Computed values

compound, symmetry, system, method, remark, result, observed
Ca2MnSe3, Cmcm, spins alternating (001) planes, BLYP, -, largest spin moment on one atom 4.163 μB, -
HgZn6S7, R3m, -, HSE, -, onset of strong absorption (10 per μm) 3.749 eV; reflectance at 589 nm 19.32 %; refractive index at 589 nm 2.567; extinction coefficient at 589 nm 0.058; refractive index at 193 nm 2.999; extinction coefficient at 193 nm 1.025, -
trigonal iron nickel germanide (Fe2Ni3Ge), P-3m1, at a pressure of 4.5 GPa, GGA-PBEsol, -, magnetic moment 0.95 μB/atom, -
tetragonal V3Cr5 intermetallic, P4/mmm, "(110) plane strained biaxially by +2%, remaining dimensions unchanged", rMS-RPBEl, -, density of states within about 0.2 eV of the Fermi level 0.645 states/eV per atom, -
MgRuO4, I41/amd, -, SevenNet-l3i5 (machine-learned potential), -, formation energy -1.30 eV/atom, -
tetragonal uranium iridium germanide (UIr2Ge2), I4/mmm, -, CHGNet 0.3.0 (machine-learned potential), not the ground state, volume 17.7 Å³/atom, -
tetragonal MnFeCo3Ni3 intermetallic, P4mm, +3.6% isotropic strain within the (001) plane, WC, -, magnetic moment 1.39 μB/atom, -
L10 NiFe, P4/mmm, +3% uniaxial strain along [100], LDA, not the ground state, magnetic moment 0.00 μB/atom, "unstrained Fe0.5Ni0.5 (alloy, Fm-3m): saturation moment per atom = 1.65 μB (magnetisation)"
monoclinic manganese copper iridium silicide (Mn3Cu2IrSi6), C2/m, -, GGA-PBEsol, -, volume 11.5 Å³/atom, -
La2GaAl4Si, Amm2, -, r²SCAN, -, lattice constant a 4.500 Å; lattice constant b 6.656 Å; lattice constant c 11.54 Å; density 4.648 g/cm³; mean distance to the nearest neighbour 2.808 Å, -
Rh2ZnPdBi8, I4/mmm, -, r²SCAN, -, density of states within about 0.4 eV of the Fermi level 0.347 states/eV per atom, -
brunogeierite (GeFe2O4), -, "(111) plane strained biaxially by -3%, remaining dimensions unchanged", r²SCAN, -, "density of states within about 0.4 eV of the Fermi level 0.337 states/eV per atom; spin polarisation near the Fermi level -99.47 %; largest spin moment on one atom 3.646 μB; energy relative to the unstrained cell 22.33 meV/atom; mean in-plane stress, positive in tension -12.76 GPa", "GeFe2O4 (Fd-3m): ordered moment = 3 μB (for Fe, give or take 0.1, in a non-coplanar order with six propagation vectors, by neutron diffraction, on a single crystal)"
Mg4Nb4FeRu3Ni4, P-43m, -, SG4, -, volume 14.2 Å³/atom, -
triclinic Ag4Zn2SnSiO8, P1, -0.8% isotropic strain within the (100) plane, evGW0@r2SCAN, -, computed band gap 1.64 eV, -
cubic rubidium lanthanum vanadium oxide (RbLaV2O6), Fm-3m, -, LDA, -, density of states within about 0.2 eV of the Fermi level 0.330 states/eV per atom, -
trigonal strontium metaniobate, P-31m, -, DD-r2SCANH, -, computed band gap 6.27 eV, "SrNb2O6 (P21/c): band gap = 4.18 eV (powder, UV-vis diffuse reflectance absorption edge)"